Calculated properties

r2SCAN gives H8Si12C4O23F2 [#1] a ΔHf of -2.34 eV/atom. r2SCAN predicts that a (331) slab of full-Heusler Co2SiV has a workfunction of 4.59 eV. r2SCAN+rVV10 gives a (001) slab of Al2Ir4Sb3Ta3 [#111] a surface energy per unit area of 2.32 J m-2. r2SCAN predicts that Ir3RhSi2 [#115] has a V/N of 14.6 Å³/atom. r2SCAN+D4 gives CuITe2 [#14] a G-modulus of 11 GPa and a Young modulus of 28 GPa. HSE06 predicts that AcCu7In6O14 [#148] has a V/N of 14.5 Å³/atom. r2SCAN+rVV10 gives BaClTe [#64] a ρ_calc of 4.67 g/cm3, an E_compound − E_competing phases of 13 meV atom⁻¹ and a cohesive energy per atom of 4.23 eV/atom. r2SCAN gives Cd2HfO6Si [#14] a bulk modulus K of 226 GPa. r2SCANh gives As8NP23Sn16Zn16 [#3] a V/N of 22.8 Å³/atom. r2SCAN predicts that a (10-18) slab of FeN4V3 [#194] has a workfunction of 3.82 eV. r2SCAN gives AlBeIr2 [#123] (non-spin-polarized) a ΔHf of -0.85 eV/atom. r2SCAN+rVV10 predicts that InLiSSe [#12] has a bulk modulus K of 28 GPa. r2SCAN+rVV10 gives a neutral Te vacancy (V(Te)) in AgGaTe3Zn [#8] a vacancy-induced Δμ_tot of 0.00 μB. r2SCAN predicts that a (010) slab of Al16O32Sn7Zn [#6] has a surface energy per unit area of 0.97 J m-2. HSE06 predicts that BiCu3Mg2O6 [#12] has a theoretical Eg^dir of 1.30 eV, a theoretical fundamental gap including spin–orbit effects of 1.33 eV, a ρ_calc of 6.00 g/cm3 and an E_compound − E_competing phases of 89 meV atom⁻¹. PBEsol gives As2BaO8Zn2 [#148] a ΔHf of -1.73 eV/atom. r2SCAN+rVV10 gives Cl2Se10Zn11 [#115] a G-modulus of 24 GPa and a Young modulus of 63 GPa. r2SCAN gives Be3Ir4Zn [#123] a G-modulus of 125 GPa and a Young modulus of 323 GPa. r2SCAN gives tetragonal Na3S4Sb a G-modulus of 9 GPa and a Young modulus of 25 GPa. HSE06 predicts that Sb2Te3Zn4 [#141] has a theoretical Eg^dir of 0.29 eV and a theoretical fundamental gap including spin–orbit effects of 0.22 eV. r2SCAN predicts that Fe5Mn2N6O2 [#160] has a bulk modulus K of 110 GPa. r2SCAN+rVV10 gives the (2-1-11) surface of Sc7Zr2N6 [P-31m] a workfunction of 3.06 eV. r2SCAN+rVV10 predicts that beta-Ag2Te [P21/c] has a G-modulus of 13 GPa and a Young modulus of 36 GPa. r2SCAN+rVV10 predicts that Be4Sb2Te3 [#141] has a G-modulus of 41 GPa and a Young modulus of 99 GPa. a learned potential, on a structure that the potential relaxed and DFT didn't gives WNi5Cu3 [Pmmn] a volume of the MLFF-optimized structure without DFT optimization of 11.39 Å³/atom, a MLIP formation energy (MLIP-relaxed structure, no DFT relaxation) of -0.008 eV/atom and a MLP-predicted formation energy with respect to competing phases for a structure relaxed by the MLP only, without DFT of 32 meV atom⁻¹. a hydrogen-like model (on r2SCAN+rVV10's band mass) gives interstitial Li (Li(i)) in In2Se3 [#160] (remark: a hydrogen-like estimate) a donor ionisation energy (EC − ED) of 0.01 eV and a deepest defect level measured from the nearest band edge of 0.01 eV. r2SCAN gives ReRh3W2 [#10] a G-modulus of 171 GPa and a Young modulus of 436 GPa. r2SCAN gives AlLi5Se2Si [#164] a bulk modulus K of 43 GPa. r2SCAN predicts that interstitial H (H(i)) in AsGa has a binding energy of a single interstitial H atom of -1.88 eV, a relaxation volume of one H interstitial of 16.4 Å3 and a change in total magnetization of the cell upon insertion of one H atom of 0.00 μB. LDA gives BiSe [#160] a G-modulus of 16 GPa and a Young modulus of 44 GPa. r2SCAN gives a (110) slab of Nd7O24Sc8Th [#6] a surface energy per unit area of 1.21 J m-2. In the lab, In2Se4Zn (I-4) shows a band gap of 1.82 eV. DD-RSH-CAM with spin-orbit coupling gives In2Se4Zn [#227] a theoretical energy band gap of 1.45 eV.